Q: What does DFT (PBEsol) give for antiperovskite Mn3GaC (moments aligned ferromagnetically)?
A: The net magnetization is 0.8 μ_B/atom.
Experimentally, Mn3GaC (Pm-3m) has a saturation moment per atom of 0.6622 μB (powder, in a saturating field, 4.2 K, high-field magnetisation).

Q: What does DFT (PBE) give for Mn1 Nb1 V1 (Imma, #74)?
A: The net magnetization is 0.2 μ_B/atom.